{"compound": "AlPbO₃", "space_group": "P3̄1m", "method": "PBEsol", "heat of formation [eV atom⁻¹]": -1.9}
{"compound": "Mg₂Cd₂Hg₂TeS₅", "space_group": "C2", "system": "ε_[010] = +3%, uniaxial", "method": "r2SCAN", "theoretical VBM–CBM gap [eV]": 1.1}
{"compound": "Sc2Hf3N4", "space_group": "P-3m1", "method": "optB88-vdW", "heat of formation [eV atom⁻¹]": -1.9}
{"compound": "LaAuOS", "space_group": "Cmme", "method": "MACE-MPA-0 (machine-learned potential)", "remark": "without LO-TO splitting", "top zone-centre optical mode [cm^-1]": 436}
{"compound": "LiVF₆", "space_group": "Fm3̄m", "method": "r²SCAN+SOC", "heat of formation [eV atom⁻¹]": -3.0}
{"compound": "Mg₅ZnO₆", "space_group": "P3̄m1", "method": "PBEsol", "wavenumber of the lowest-lying optical phonon at the Brillouin zone centre (negative if imaginary) [cm^-1]": 102.4, "average κ_L at 300 K [W/m·K]": 14.41, "in-plane (⊥ c) lattice thermal conductivity at 300 K [W/m·K]": 17.46, "lattice thermal conductivity κ_L along c at 300 K [W/m·K]": 8.324, "orientation-averaged phonon thermal conductivity at 300 K for isotopically pure material [W/m·K]": 15.20}
{"compound": "Cs2NaZnF6", "space_group": "Fm-3m", "system": "at 16 GPa", "method": "vdW-DF-C09", "volume per atom [A^3/atom]": 13}
{"compound": "MoTe₂", "space_group": "P6̄m2", "method": "rVV10", "theoretical VBM–CBM gap [eV]": 0.9, "experiment": "MoTe2 (2H, P63/mmc): band gap = 0.88 eV (300 K, infrared measurement at ambient conditions)"}
{"compound": "Ti₄IrAg", "space_group": "P4/mmm", "method": "vdW-DF2", "density of states N(E) averaged over approximately E_F ± 0.2 eV [states/eV per atom]": 0.592}
{"compound": "Sr₂TlTaO₆", "space_group": "Fm3̄m", "method": "LAK", "volume per atom [A^3/atom]": 15}
{"compound": "Al₄SeS₅", "space_group": "Cm", "method": "LDA", "remark": "doubtful", "hole effective mass (harmonic mean over directions) [mₑ]": 0.530}
{"compound": "MgTiFe₄", "space_group": "F4̄3m", "method": "HSE06", "remark": "doubtful", "theoretical VBM–CBM gap [eV]": 0.0}
{"compound": "TaCuGeSi", "space_group": "P4/nmm", "method": "SevenNet-l3i5 (machine-learned potential)", "volume per atom [A^3/atom]": 15}
{"compound": "InB₃N₄", "space_group": "P4̄3m", "method": "GW (G0W0 from PBEsol)", "theoretical min. direct gap [eV]": 4.578}
{"compound": "BaMgZn", "space_group": "P4/nmm", "system": "fixed BaMgAu cell", "method": "PBEsol", "intrinsic resistivity at 300 K [μΩ cm]": 34}
{"compound": "Ca4SSe3", "space_group": "Cmmm", "method": "PBEsol", "static dielectric constant": 12}
{"compound": "YGe₃", "space_group": "Cmcm", "system": "ε_[010] = +1%, uniaxial", "method": "WC", "density of states N(E) averaged over approximately E_F ± 0.2 eV [states/eV per atom]": 0.307}
{"compound": "CaYZn", "space_group": "Cm", "method": "HSE06", "theoretical VBM–CBM gap [eV]": 0.0}
{"compound": "H₂As₂ZrO₆", "space_group": "P3̄m1", "method": "HSE06+D3", "D_calc [g/cm^3]": 3.668, "average nearest-neighbor distance ⟨d_NN⟩ [angstrom]": 1.643, "lattice parameter a [angstrom]": 5.672, "c-axis length [angstrom]": 5.510, "average of the 4 shortest interatomic distances from the As site [angstrom]": 1.628}
{"compound": "La₂Hf₂O₇", "space_group": "C2/m", "method": "HSE06", "remark": "doubtful", "hole effective mass (harmonic mean over directions) [mₑ]": 1.665}
{"compound": "Cs2SiP2", "space_group": "Ibam", "system": "on the lattice of Cs2GeP2", "method": "r2SCAN", "average nearest-neighbor distance ⟨d_NN⟩ [angstrom]": 2.825, "average of the 4 shortest interatomic distances from the Si site [angstrom]": 2.307}
{"compound": "BaAg2Pb2", "space_group": "I4/mmm", "method": "optB86b-vdW", "heat of formation [eV atom⁻¹]": -0.3}
{"compound": "Ta2Nb7", "space_group": "C2/m", "system": "-2% biaxial strain in the (100) plane", "method": "HSE12s", "density of states N(E) averaged over approximately E_F ± 0.2 eV [states/eV per atom]": 1.210, "energy difference ΔE with respect to the unstrained lattice [meV/atom]": 7.812, "average in-plane stress (σ_xx + σ_yy)/2 (tensile > 0) [GPa]": -3.142}
{"compound": "GaAuBi₂", "space_group": "R3m", "system": "at 6 GPa", "method": "AM05", "density of states N(E) averaged over approximately E_F ± 0.2 eV [states/eV per atom]": 0.398, "mean Fermi speed [10⁵ m/s]": 7.469}